formula	space group	system	experimental value	functional	remark	result
layered alpha-LiAlO$_{2}$	-	-	LiAlO2 (P41212): volume = 10.52 Å³/atom (diffraction)	r2SCANh	-	volume 7.9 Å³/atom
MnP-type NiSi	-	-	volume = 12.10 Å³/atom (diffraction)	DFT (PBEsol)	-	volume 11.8 Å³/atom
Zr2NbC	C2/m	(100) surface	-	r2SCAN meta-GGA	-	surface energy 1.37 J/m2
delafossite CuCoO$_{2}$	-	-	-	r2SCAN meta-GGA	-	formation energy -1.11 eV/atom
TlPbBr$_{3}$	Cmcm	-	-	HSEsol	-	calculated band gap 3.04 eV
La$_{2}$Sn$_{2}$O$_{7}$	Fd-3m	-	-	r2SCAN meta-GGA	-	volume 14.0 Å³/atom
LaLuPt	P4/nmm	-	-	G0W0@r2SCAN	-	lifetime of electrons at 2 eV by G0W0 7.3 fs; inelastic mean free path of electrons at 2 eV by G0W0 0.6 nm; inelastic mean free path of electrons at 5 eV by G0W0 0.3 nm; lifetime of holes at 2 eV by G0W0 2.0 fs; inelastic mean free path of holes at 2 eV by G0W0 0.79 nm
Ca11Cu4In9	Cmmm	-	-	r2SCAN meta-GGA	-	density 4.69 g/cm³; energy above competing phases 39 meV/atom; cohesive energy 2.94 eV/atom; states at Fermi level 0.44 per eV per atom
La$_{2}$ZnO$_{4}$	Pnma	-	-	r2SCAN+rVV10	-	largest acousto-optic figure of merit for longitudinal sound 4.28 10⁻¹⁵ s³/kg; largest Brillouin figure n⁷p²/ρv 155.2 10⁻⁹ m² s/kg; change of the mean refractive index with pressure 5.12 10⁻³ per GPa; largest stress-optic coefficient 10.1 per TPa
YSc$_{3}$O$_{6}$	Ia-3	-	-	r2SCAN+rVV10	-	largest acousto-optic figure of merit for longitudinal sound 0.41 10⁻¹⁵ s³/kg; largest Brillouin figure n⁷p²/ρv 25.3 10⁻⁹ m² s/kg; change of the mean refractive index with pressure 0.29 10⁻³ per GPa; largest stress-optic coefficient 5.67 per TPa
BaAg$_{2}$	Imma	(0001) face	-	r2SCAN meta-GGA	-	surface energy 0.67 J/m2
Y3Se2S	Immm	(010) surface	-	r2SCAN+rVV10	-	surface energy 0.69 J/m2
melilite-type Na$_{2}$ZnV$_{2}$O$_{7}$	-	-	-	r2SCAN+rVV10	-	net magnetic moment 0.00 μB/atom
SrCu$_{5}$Al$_{7}$	Imm2	(0 1 1) face	-	r2SCAN meta-GGA	-	surface energy 1.21 J/m2
MgHg2Te3	Imm2	(010) surface	-	r2SCAN+rVV10	-	surface energy 0.25 J/m2
BiSbSeBr	R-3m	-	-	HSE06 hybrid DFT	-	calculated least direct gap 0.32 eV
LiNiPO$_{4}$	Pnma	-	-	HSE06, on the structure from r2SCAN+U	-	electronic permittivity 2.98
Ba$_{2}$Zn$_{3}$Si	Fmmm	-	-	r2SCAN meta-GGA	-	volume 27.7 Å³/atom
Ca$_{3}$GaN$_{3}$	P6$_{3}$/m	-	-	HSE06 hybrid DFT	-	calculated least direct gap 2.14 eV; calculated band gap with spin-orbit coupling 1.86 eV
Hg$_{4}$SeS$_{3}$	P-43m	(1 1 0) face	-	r2SCAN+rVV10	-	surface energy 0.35 J/m2
BaSn$_{3}$O$_{4}$	P-62c	-	-	r2SCANh	without LO-TO splitting	highest zone-center phonon frequency 643 cm-1
Ba$_{3}$In$_{2}$O$_{6}$	I4/mmm	-	-	r2SCAN meta-GGA	-	bulk modulus 100 GPa
beta-TeO$_{3}$	-	(02-21) face	-	r2SCAN meta-GGA	-	surface energy 1.45 J/m2
NaAsTe2	R-3m	-	-	r2SCAN+rVV10	-	density 5.21 g/cm³; energy above competing phases 40 meV/atom; cohesive energy 2.71 eV/atom